{"compound": "monoclinic Hf8N2O", "space_group": "C2/m", "method": "DFT (r2SCAN)", "volume [Å³ per atom]": 17}
{"compound": "trigonal InS3Si", "space_group": "P-31m", "method": "DFT (r2SCAN)", "volume [Å³ per atom]": 23}
{"compound": "HfTaRe2", "space_group": "Fm-3m", "method": "DFT (r2SCAN)", "volume [Å³ per atom]": 17}
{"compound": "Lu24Cu7MoO48", "space_group": "P1", "method": "r2SCAN+U", "volume [Å³ per atom]": 12}
{"compound": "tetragonal AuBr6Cs2Cu", "space_group": "I4/mmm", "method": "r2SCAN+rVV10", "volume [Å³ per atom]": 31}
{"compound": "tetragonal Fe5Ir4", "space_group": "I4/mmm", "method": "DFT (r2SCAN)", "volume [Å³ per atom]": 13}
{"compound": "orthorhombic Cs7I24Pd4Sr", "space_group": "Fmm2", "method": "HSEsol", "volume [Å³ per atom]": 40}
{"compound": "monoclinic AlCu11La", "space_group": "C2/m", "method": "DFT (r2SCAN)", "volume [Å³ per atom]": 14}
{"compound": "trirutile MgO6Ta2", "method": "hybrid DFT (HSE06)", "volume [Å³ per atom]": 11, "lab value": "volume = 11.38 Å³/atom (diffraction)"}
{"compound": "orthorhombic ClCs3O", "space_group": "Pnma", "method": "r2SCAN+rVV10", "volume [Å³ per atom]": 33, "lab value": "volume = 34.30 Å³/atom (diffraction)"}
{"compound": "monoclinic NaS2Sb", "space_group": "C2/c", "method": "DFT (r2SCAN)", "volume [Å³ per atom]": 24, "lab value": "NaS2Sb (P-1): volume = 23.95 Å³/atom (diffraction)"}
{"compound": "tetragonal Be4CdTe5", "space_group": "I-4", "method": "r2SCAN+rVV10", "volume [Å³ per atom]": 24}
{"compound": "orthorhombic CrO4Rb2", "space_group": "Pnma", "method": "DFT (r2SCAN)", "volume [Å³ per atom]": 19, "lab value": "volume = 18.45 Å³/atom (293 K, diffraction)"}
{"compound": "monoclinic As8MgO32Sr3Zr4", "space_group": "Cm", "system": "nonmagnetic calculation", "method": "r2SCANh", "volume [Å³ per atom]": 14}
{"compound": "wolframite NiO4W", "method": "r2SCAN+rVV10", "volume [Å³ per atom]": 10, "lab value": "volume = 10.65 Å³/atom (diffraction)"}
{"compound": "monoclinic Ho4In21Pd10", "space_group": "C2/m", "method": "DFT (r2SCAN)", "volume [Å³ per atom]": 21}
{"compound": "orthorhombic ordered Sn0.5Ge0.5O2", "space_group": "Cmmm", "method": "DFT (r2SCAN)", "volume [Å³ per atom]": 11}
{"compound": "orthorhombic BaIrZn3", "space_group": "Imma", "method": "r2SCAN+rVV10", "volume [Å³ per atom]": 22}
{"compound": "pyrochlore O7Ti2Tm2", "method": "DFT (r2SCAN)", "volume [Å³ per atom]": 11}
{"compound": "arsenopyrite-type RuSbTe", "space_group": "P21/c", "method": "r2SCAN+rVV10", "volume [Å³ per atom]": 22}
{"compound": "CdIn4P4S", "space_group": "R3m", "method": "hybrid DFT (HSE06)", "volume [Å³ per atom]": 26}
{"compound": "rhombohedral AlAsO3", "space_group": "R-3", "method": "r2SCAN+rVV10", "volume [Å³ per atom]": 12}
{"compound": "monoclinic InNb3O9", "space_group": "C2/c", "method": "DFT (r2SCAN)", "volume [Å³ per atom]": 19}
{"compound": "TlGaSe2", "space_group": "I4/mcm", "method": "DFT (r2SCAN)", "volume [Å³ per atom]": 27, "lab value": "volume = 26.01 Å³/atom (diffraction)"}
{"compound": "orthorhombic Sc2SeSi", "space_group": "Cmcm", "method": "r2SCAN+rVV10", "volume [Å³ per atom]": 19}
{"compound": "trigonal Ca2Ga2Se5", "space_group": "P-3m1", "method": "r2SCAN+rVV10", "volume [Å³ per atom]": 26}
{"compound": "monoclinic In2O7V2", "space_group": "C2/m", "method": "DFT (r2SCAN)", "volume [Å³ per atom]": 13}
{"compound": "Ni2In-type BaF2", "method": "DFT (r2SCAN)", "volume [Å³ per atom]": 17, "lab value": "BaF2 (Fm-3m): volume = 19.86 Å³/atom (diffraction)"}
{"compound": "hexagonal AgGaSc", "space_group": "P-6m2", "method": "DFT (r2SCAN)", "volume [Å³ per atom]": 18}
{"compound": "wurtzite GaP", "space_group": "P63mc", "method": "hybrid DFT (HSE06)", "volume [Å³ per atom]": 20, "lab value": "GaP (F-43m): volume = 20.24 Å³/atom (diffraction)"}
{"compound": "monoclinic BeIr2Tb2", "space_group": "C2/c", "method": "DFT (r2SCAN)", "volume [Å³ per atom]": 19}
{"compound": "Ag4Ta7VF48", "space_group": "P1", "method": "r2SCAN+D4", "volume [Å³ per atom]": 14}